Calculated properties

## NbSSe (P-3m1)
PBE+D3(BJ) results
atomic volume: 20 Å³/atom

## MoNbS4 (P-6m2)
DFT (LDA) results
atomic volume: 18 Å³/atom

## Sb2Se3 (antimony(III) selenide) (Pnma), uniaxially strained by -1% along [001]
PBE+D3(BJ) results
atomic volume: 26 Å³/atom
expt.: unstrained Sb2Se3 (Pnma): volume = 27.09 Å³/atom (diffraction)

## zinc-blende InAs (F-43m), -0.8% biaxial strain in the (001) plane
r2SCAN+D3(BJ) results
atomic volume: 28 Å³/atom
expt.: unstrained InAs (F-43m): volume = 27.79 Å³/atom (diffraction)

## Ni9PtFe2 (P4/mmm), uniaxially strained by -1% along [100]
PET-OMat-S (machine-learned potential) results
atomic volume: 11 Å³/atom

## NiPtFeCr (Pmm2), biaxially strained by +1.5% in the (100) plane
MACE-MPA-0 (machine-learned potential) results
atomic volume: 13 Å³/atom

## AuInSe2 (P3m1)
SevenNet-l3i5 (machine-learned potential) results
atomic volume: 30 Å³/atom

## NaY2ScS4 (C2/m), +1.5% uniaxial strain along [010]
DFT-PBE results
atomic volume: 21 Å³/atom